First-principles data

| compound | space group | system | lab value | theory | remark | net magnetic moment μ [μ_B/atom] |
|---|---|---|---|---|---|---|
| CoNiCl6 | P-31m | - | - | DFT (PBEsol) | - | 0.12 |
| Mn2Fe3Al4 | P-3m1 | pressure: 4 GPa | - | r2SCAN meta-GGA | - | 1.38 |
| SrMnSb2 | P4/nmm | biaxial ε_∥ = -0.75%, (001) plane | - | r2SCAN meta-GGA | - | 0.00 |
| Nb4Fe5Ge | P4/mmm | - | - | MS-B86bl | - | 0.49 |
| WCo2 | Fd-3m | ferromagnetic | - | r2SCAN meta-GGA | - | 1.14 |
| Mn2GeBr6 | P-31m | 67% unlike-species pairs, P-31m ordering | - | PBEsol+SOC | - | 1.11 |
| Ir2CoPdSi2 | P3m1 | (0001)-plane biaxial strain: -3%, cell clamped out of plane | - | r2SCAN+rVV10 | - | 0.16 |
| SrAuNi4 | P-6m2 | - | - | OFR2 | - | 0.30 |
| MnFe | Pm-3m | - | - | DFT-LDA | - | 1.50 |
| MoIr3Co2 | P-6m2 | at the lattice parameters of MoCu3Co2 | - | DFT (PBEsol) | - | 0.50 |
| Ti2Mn2Ir2GaAl | P-4m2 | - | - | HSE06 hybrid DFT | - | 0.25 |
| CsMnCl3 | Pm-3m | biaxial ε_∥ = +3%, (001) plane | - | HSE06 hybrid DFT | - | 0.00 |
| MnCo2Al | Fm-3m | biaxial ε_∥ = +1.5%, (001) plane | unstrained MnCo2Al (Fm-3m): saturation moment per atom = 0.99 μB (polycrystal, 5 K, SQUID magnetometry) | r2SCAN meta-GGA | - | 1.17 |
| Ni7Si | Fm-3m | +2.4% uniaxial strain along [111] | - | r2SCAN meta-GGA | - | 0.45 |
| Ni5Cu3 | R-3m | - | - | DFT-LDA | doubtful | 0.19 |
| Ca2NdRuO6 | Fm-3m | - | - | PBEsol+SOC | doubtful | 0.09 |
| LaCoGe | P4/nmm | spins alternating (001) planes | - | vdW-DF-cx | - | 0.00 |
| CoCu4Al2 | I4mm | - | - | BEEF-vdW | - | 0.24 |
| CrWPt6 | P-6m2 | - | - | HISS | - | 0.61 |
| Mn2NiSn | P4/mmm | - | Mn2NiSn (alloy, Fm-3m): saturation moment per atom = 0.7 μB (3 K, SQUID M(H) extrapolated from 7 T to zero field) | LDA+SOC | - | 1.51 |
| Zr2V2S7Se | Cm | - | - | HSE06 hybrid DFT | - | 0.17 |
| Ca4RuO6 | R-3c | uniaxially strained by -0.8% along [0001] | - | DFT (PBEsol) | - | 0.18 |
| Mn2CoAl | F-43m | biaxial ε_∥ = +0.75%, (110) plane | unstrained Mn2CoAl (F-43m): saturation moment per atom = 0.515 μB (polycrystal, 5 K, SQUID VSM magnetisation) | DFT (PBEsol) | doubtful | 0.50 |
| Fe7Pb | I4/mmm | - | - | optB86b-vdW | - | 2.01 |
| FeCo4Ni2Pd | Pm | - | - | DFT-LDA | - | 1.36 |
| MoPO5 | C2/c | pressure: 6 GPa | - | r2SCAN meta-GGA | - | 0.14 |
| FePt4PdP | P4/mmm | - | - | N12 | - | 0.00 |
| Cr5Al2CN2 | R-3m | - | - | r2SCAN meta-GGA | not the ground state | 0.89 |
| RaCrS2 | P4/nmm | AFM stacking of FM (110) layers | - | HSE06 hybrid DFT | - | 0.00 |
| NaMnVF6 | P312 | - | - | DFT (PBEsol) | - | 0.78 |
| Ag2MnSiS4 | I-42m | spins parallel | - | DFT-LDA | - | 0.62 |
| MnAu2 | C2/m | at the lattice parameters of MnPd2 | unstrained MnAu2 (I4/mmm): saturation moment per atom = 1.16 μB (in a saturating field, field-induced ferromagnetic state, above 20 kOe) | r2SCAN meta-GGA | - | 0.00 |